With HSE06+D3, we obtain for C3H12AlN (No. 160) (under an applied pressure of 3 GPa) a lattice parameter a of 8.664 angstrom, a lattice parameter c of 6.128 angstrom, a theoretical density of 1.114 g cm⁻³, a mean nearest-neighbour (NN) spacing of 1.228 angstrom, a d_min(N–first shell) of 1.465 angstrom and a longest N bond length in the first coordination shell of 1.465 angstrom.

Calculations on ordered MgSn2Se2.5Te0.5 (No. 156) with PBEsol yield a ΔEf of -0.63 eV/atom.

Calculations on Mg2Sc2Pt3 (R-3m) with PBEsol yield an electronic density of states near the Fermi level (within about 0.2 eV) of 0.534 states/eV per atom.

With HSE06+D3, we obtain for C4H12Si (Pnma) a calculated lowest direct bandgap of 7.197 eV.

Calculations on YAlCl6 (No. 5) with v2-sregTM (remark: doubtful) yield an average electron effective mass of 1.37 m0.

Calculations on Ba2SrRuS6 (No. 148) with MACE-MPA-0 (machine-learned potential) yield a C11 of 76.24 GPa, a C12 of 50.73 GPa, a C13 of 28.33 GPa, a C33 of 52.12 GPa and a C44 of 8.11 GPa.

Calculations on TlSbF8 (No. 38) with PET-MAD-S 1.6 (machine-learned potential) yield a ΔEf of -2.23 eV/atom.

Calculations on Ru7RhNi2 (P3m1) with PBEsol yield a ΔEf of 0.06 eV/atom.

Calculations on Hf2PtSe4Te2 (No. 8) with MACE-MPA-0 (machine-learned potential) (remark: doubtful: it includes the strain energy of another functional's geometry) yield a ΔEf of -0.85 eV/atom.

Calculations on Au (gold) (No. 225) (-0.75% (111) biaxial strain) with EAM (force field) yield an energy relative to the unstrained structure of 1.220 meV atom⁻¹ and a half-trace of the in-plane stress tensor (compression negative) of -1.559 GPa.

With PBEsol, we obtain for CuFePb (No. 129) (remark: without LO-TO splitting) a highest phonon wavenumber at q = 0 (without LO–TO splitting) of 225 cm-1.

Experimentally, LaPd3 (Pm-3m) has a volume of 18.89 Å³/atom (diffraction). With LDA, we obtain for AuCu3-type LaPd3 a volume per atom of 17.5 Å3/atom.

Calculations on YRh2P2 (No. 129) with rSCAN (remark: doubtful: it includes the strain energy of another functional's geometry) yield a ΔEf of -1.16 eV/atom.

With rVV10, we obtain for C10H8BF2N2 (No. 2) (remark: without LO-TO splitting) a highest phonon wavenumber at q = 0 (without LO–TO splitting) of 3137 cm-1.

With PET-OMat-S+D3(BJ) (machine-learned potential), we obtain for C8H8Br4 (No. 14) (under an applied pressure of 1 GPa) a wavenumber of the lowest-lying optical phonon at the Brillouin zone centre (negative if imaginary) of 22.63 cm-1.

With LDA, we obtain for LiAgSiSSe2 (No. 4) (remark: doubtful: it includes the strain energy of another functional's geometry) a ΔEf of -0.60 eV/atom.

Calculations on Ni2AgSn (No. 40) (under an applied pressure of 6 GPa) with HSE06 yield a volume per atom of 14.0 Å3/atom.

With rVV10, we obtain for C21H12OSe2 (No. 13) (remark: doubtful: the cells may differ in a second way, such as a distortion that only some of them made, so their differences needn't come from the stated change; without LO-TO splitting) a highest phonon wavenumber at q = 0 (without LO–TO splitting) of 3114 cm-1.

With MS-B86bl, we obtain for TiPtIn (P63/mmc) an electronic density of states near the Fermi level (within about 0.2 eV) of 0.632 states/eV per atom.

Experiment gives unstrained TiCu2Al (Fm-3m) a volume of 13.66 Å³/atom (diffraction). Calculations on TiCu2Al (P63/mmc) (+1.5% biaxial strain in the (0001) plane) with r2SCAN yield a volume per atom of 14.2 Å3/atom.

Calculations on Sr2CoCuP2 (P-6m2) with WC yield an electronic density of states near the Fermi level (within about 0.2 eV) of 0.670 states/eV per atom.

With r2SCAN, we obtain for LaNiRuGe2 (No. 119) (remark: without LO-TO splitting) a highest phonon wavenumber at q = 0 (without LO–TO splitting) of 276 cm-1.

Experimentally, NiMn (Pm-3m) has a = 2.98 Å (diffraction). With PBEsol, we obtain for B2 NiMn (Pm-3m) a lattice parameter a of 2.869 angstrom, a theoretical density of 7.991 g cm⁻³ and a mean nearest-neighbour (NN) spacing of 2.485 angstrom.

With PET-OMat-S (machine-learned potential), we obtain for Ba2Pd6GaAs (No. 166) a ΔEf of -0.64 eV/atom.

Calculations on Ag3TeSe3Br (No. 160) with r2SCAN yield a lattice parameter a of 8.158 angstrom, a lattice parameter c of 11.89 angstrom, a theoretical density of 5.580 g cm⁻³ and a mean nearest-neighbour (NN) spacing of 2.604 angstrom.

Calculations on Zr2Ti3Ge4 (P21/c) with r2SCAN yield a d_min(Ti–first shell) of 2.539 angstrom and a longest Ti bond length in the first coordination shell of 3.263 angstrom.

With PET-MAD-S 1.6 (machine-learned potential), we obtain for LaZnAl (No. 186) (remark: doubtful: it relaxed to a cell whose proportions differ from the given one's by over 8%) a ΔEf of -0.49 eV/atom.

Calculations on CaTiP2O8 (No. 12) with r²SCAN+rVV10 (remark: doubtful) yield a direction-averaged hole mass mh (harmonic mean) of 3.483 m0.

Calculations on KNbS3 (No. 38) with TASK yield a calculated band gap of 0.29 eV.

With PET-OMat-S (machine-learned potential), we obtain for UPd2Sn3 (No. 191) (remark: not the ground state) a volume per atom of 22.7 Å3/atom.

With MACE-MPA-0 (machine-learned potential), we obtain for YSi3 (No. 139) a ΔEf of -0.35 eV/atom.

Calculations on CsAgAu2Se2 (No. 12) (+0.8% (001) biaxial strain) with r2SCAN yield an average electron effective mass of 0.37 m0.